With HSEsol, we obtain for orthorhombic BaSrCdLaTe4 (space group Imma) (Imma chemical order, 50% hetero-pairs) a computed energy band gap of 0.00 eV.
With HSE12s, we obtain for rhombohedral Ga7P2As4Sb (space group R3m) a computed energy band gap of 0.58 eV.
With OFR2, we obtain for rhombohedral AuAg6 (space group R-3m) (2.5 GPa) a computed energy band gap of 0.00 eV.
With HSE, we obtain for Rb2K2AgAuP2 (space group Pm) (-0.75% biaxial strain in the (010) plane) a computed energy band gap of 1.70 eV.
With HSE06+D3(BJ), we obtain for C8H7BrO2Ru (space group P-1) (at 4 GPa) a computed energy band gap of 3.76 eV.
Calculations on monoclinic Rb4NiO4 (space group C2/m) with HSE yield a computed energy band gap of 1.43 eV.
Calculations on delafossite copper indium oxide (uniaxial [1-100] strain of -1%) with HSE yield a computed energy band gap of 1.69 eV.
With GGA-PBEsol, we obtain for tetragonal Ba2IrO4 (space group I4/mmm) (-1% biaxial strain parallel to (001)) a computed energy band gap of 0.00 eV. Measurements on Ba2IrO4 (I4/mmm) find a band gap of 0.11 eV (film, 295 K, optical absorption edge).